Calculated properties

LaIrIn3 [I4mm]
functional: SevenNet-0 (machine-learned potential)
volume: 25 Å³ per atom

AgCu2Ga [P4/mmm]
functional: r2SCAN-L
volume: 14 Å³ per atom

15R-ZnS, -4.5% uniaxial strain along [1-100]
functional: GGA-PBEsol
volume: 19 Å³ per atom
lab value: unstrained ZnS (15-layer polytype, R3m): volume 19.85 Å³/atom (diffraction)

LaLuCo2Si2 [Imma], -2.4% uniaxial strain along [100]
functional: GGA-PBEsol
volume: 18 Å³ per atom

YScCSe [P63mc]
functional: r²SCAN
volume: 18 Å³ per atom

InScAl3Sb5 [Imm2]
functional: GGA-PBEsol
volume: 31 Å³ per atom

MnCu2Al3 [Cmmm]
functional: r²SCAN
volume: 13 Å³ per atom

AlSb [F-43m], -0.75% biaxial strain in the (110) plane
functional: AM05
volume: 29 Å³ per atom
lab value: unstrained AlSb (F-43m): volume 28.86 Å³/atom (diffraction)